Ga6PAs5 (space group Cm) by r2SCAN -> lattice parameter along the a axis 6.894 angstrom, lattice parameter b 11.94 angstrom, lattice parameter c 6.893 angstrom, volumetric mass density 5.114 g/cm3, mean nearest-neighbour distance 2.414 angstrom, β (conventional cell) 109.5 deg
orthorhombic KCNS (space group Pbcm), under uniaxial strain of +2% in the [100] direction by PBEsol -> longest N–neighbour distance in the first coordination sphere 1.193 angstrom, strain averaged over the two transverse directions -0.586 %
cubic PuAl2 (space group Fd-3m) by r2SCAN (remark: not the ground state) -> V/N 20.0 Å³ per atom
hexagonal W2Fe3Si (space group P6_3/mmc), parallel spin configuration by PBEsol -> highest spin magnetic moment among all atomic sites 1.369 μ_B, density of electronic states g(E) within roughly 0.4 eV on either side of the Fermi level 1.105 states/eV per atom, spin polarization around the Fermi energy -29.43 %
CaCrRh2 (space group P4/mmm), at 12 GPa by HSE06 -> computed band gap 0.00 eV
tetragonal InGaAs2 (space group P-4m2), in the InGaSb2 lattice by SevenNet-l3i5 (machine-learned potential) -> G_H 20.61 GPa, E_VRH 44.86 GPa, elastic constant C11 48.17 GPa, elastic constant C12 0.76 GPa, elastic constant C13 5.77 GPa, elastic constant C33 42.43 GPa
monoclinic ZrTeSe4 (space group C2/m), +3% equibiaxial strain in (100) by LDA -> V/N 26.4 Å³ per atom
Ir2TiCuAl2 (space group P4mm) by PET-OMat-S (machine-learned potential) -> bulk elastic modulus 162 GPa
rhombohedral Al4B3N6P (space group R3m) by r2SCAN -> computed band gap 0.41 eV
YCo2Ge2 (space group I4/mmm) by r2SCAN -> E_f -0.56 eV per atom
monoclinic SnH2Br2 (space group C2/c) by r²SCAN+D3(BJ)-ATM -> V/N 23.3 Å³ per atom
Ta5MoCo4 (space group P4/mmm) by EAM (force field) -> bulk elastic modulus 172 GPa
monoclinic Mg4ZnCdO6 (space group C2) by PBEsol -> median of the optical transition energies 8.891 eV
cubic Cs2NaFeBr6 (space group Fm-3m) by r2SCAN (remark: not the ground state; doubtful) -> orientationally averaged effective hole mass (harmonic average) 1.202 m_0
trigonal Ga5Al3Se5S3 (space group P3m1), under uniaxial strain of +1.5% in the [1-100] direction by PBE0 -> computed band gap 2.46 eV
MnCo2InN (space group P4/mmm), -1.6% uniaxial strain along [001] by PBEsol -> V/N 11.1 Å³ per atom
trigonal KInBiH (space group P3m1) by LDA -> E_f -0.28 eV per atom
orthorhombic Ge2SnSiO8 (space group Imm2) by HSE06@PBE -> computed band gap 3.73 eV
rhombohedral Ga4Al3As7 (space group R3) by r2SCAN -> V/N 22.8 Å³ per atom
tetragonal CaCoRuSiGe (space group P4mm) by r2SCAN -> lattice parameter along the a axis 4.046 angstrom, lattice parameter c 20.09 angstrom, volumetric mass density 6.074 g/cm3, mean nearest-neighbour distance 2.490 angstrom
tetragonal TaNb4W5 (space group P4/mmm) by HSE06 -> lowest optical phonon frequency at Γ (imaginary shown as negative) 34.96 cm-1
trigonal WMo2NbSe8 (space group P3m1) by rVV10 -> lowest optical phonon frequency at Γ (imaginary shown as negative) 14.78 cm-1
rhombohedral Ti3Si4C7 (space group R3m), under 3 GPa by WC -> computed band gap 0.83 eV
Nb5Si3 (space group I4/mcm), at 8 GPa by HSE06 -> V/N 15.4 Å³ per atom; vs lab value: Nb5Si3 (I4/mcm) at ambient pressure: volume 16.03 Å³/atom (diffraction)
rhombohedral SrPdCl6 (space group R-3m) by HSE06 (remark: doubtful: it relaxed to a cell whose proportions differ from the given one's by over 8%) -> computed band gap 2.42 eV
orthorhombic Co2GeSi (space group Pmma) by r2SCAN (remark: doubtful) -> V/N 12.0 Å³ per atom
orthorhombic IrCuO4 (space group Cmmm) by SevenNet-l3i5 (machine-learned potential) -> E_f -0.59 eV per atom
monoclinic Al3BNP3 (space group Cm) by PET-MAD-S 1.6 (machine-learned potential) -> lowest optical phonon frequency at Γ (imaginary shown as negative) 128.2 cm-1
rhombohedral NbSnPtTe6 (space group R3), -2% equibiaxial strain in (0001) by HSE06 -> density of electronic states g(E) within roughly 0.2 eV on either side of the Fermi level 0.419 states/eV per atom
β-dichromium nitride, under uniaxial strain of -1.6% in the [0001] direction by CHGNet 0.3.0 (machine-learned potential) -> V/N 9.6 Å³ per atom; vs lab value: unstrained Cr2N (P-31m): volume 9.97 Å³/atom (diffraction)
orthorhombic Nb6MoPd (space group Fmmm) by rev-vdW-DF2 -> density of electronic states g(E) within roughly 0.4 eV on either side of the Fermi level 0.882 states/eV per atom
BaNiF6 (space group R-3m), +1.5% biaxial strain in the (0001) plane by AM05 (remark: doubtful) -> effective mass of electrons 2.35 m_0